First-principles data

With PET-OMAD-S (machine-learned potential), we obtain for tetragonal CsN2 (I4/mmm, No. 139) (at the lattice parameters of CsO2) (remark: without LO-TO splitting) a maximum zone-center phonon frequency (no LO-TO splitting) of 1939 cm^-1.

With PET-OMat-S (machine-learned potential), we obtain for hexagonal Pd4In (P-6m2, No. 187) (remark: without LO-TO splitting) a maximum zone-center phonon frequency (no LO-TO splitting) of 201 cm^-1.

Calculations on Cd3BN3 (P4/mmm) with SevenNet-0 (machine-learned potential) (remark: without LO-TO splitting) yield a maximum zone-center phonon frequency (no LO-TO splitting) of 1798 cm^-1.

With MACE-MPA-0 (machine-learned potential), we obtain for TaVP2 (Imm2) (remark: without LO-TO splitting) a maximum zone-center phonon frequency (no LO-TO splitting) of 382 cm^-1.

Calculations on Al2PCl (R-3m) with PET-OMat-S (machine-learned potential) (remark: without LO-TO splitting) yield a maximum zone-center phonon frequency (no LO-TO splitting) of 289 cm^-1.

With DFT (PBE), we obtain for rocksalt scandium mononitride (remark: without LO-TO splitting) a maximum zone-center phonon frequency (no LO-TO splitting) of 286 cm^-1. As measured, ScN (Fm-3m) has a highest zone-centre phonon of 340.7 cm⁻¹ (film, spectroscopic ellipsometry).

With r2SCAN meta-GGA, we obtain for tetragonal Al2AsN (P4/mmm, No. 123) (remark: without LO-TO splitting) a maximum zone-center phonon frequency (no LO-TO splitting) of 499 cm^-1.

With RPBE, we obtain for a 2D sheet of PtSSe (remark: without LO-TO splitting) a maximum zone-center phonon frequency (no LO-TO splitting) of 306 cm^-1.

Calculations on rhombohedral CsO3Cl (R3m, No. 160) (-1.5% (11-20) biaxial strain) with DFT (PBE) (remark: without LO-TO splitting) yield a maximum zone-center phonon frequency (no LO-TO splitting) of 879 cm^-1.

With DFT (PBE), we obtain for trigonal Mg5HgSe2Te4 (P3m1, No. 156) (remark: without LO-TO splitting) a maximum zone-center phonon frequency (no LO-TO splitting) of 302 cm^-1.

Calculations on orthorhombic ZrNb3O8 (C222, No. 21) with MACE-MPA-0 (machine-learned potential) (remark: without LO-TO splitting) yield a maximum zone-center phonon frequency (no LO-TO splitting) of 571 cm^-1.

Calculations on CsCl-type cobalt aluminide with r2SCAN meta-GGA (remark: without LO-TO splitting) yield a maximum zone-center phonon frequency (no LO-TO splitting) of 351 cm^-1.

Calculations on ScInN2 (P4/mmm) with DFT-LDA (remark: without LO-TO splitting) yield a maximum zone-center phonon frequency (no LO-TO splitting) of 524 cm^-1.

With PET-OMat-S+D3(BJ) (machine-learned potential), we obtain for orthorhombic SbB6N7 (Fmm2, No. 42) (remark: without LO-TO splitting) a maximum zone-center phonon frequency (no LO-TO splitting) of 1463 cm^-1.

With PBE+D3(BJ), we obtain for In3GaSe2S2 (P3m1) (-3% biaxial strain in the (0001) plane) (remark: without LO-TO splitting) a maximum zone-center phonon frequency (no LO-TO splitting) of 304 cm^-1.

With EAM (force field), we obtain for Mo3Ag (Pm-3n) (remark: without LO-TO splitting) a maximum zone-center phonon frequency (no LO-TO splitting) of 323 cm^-1.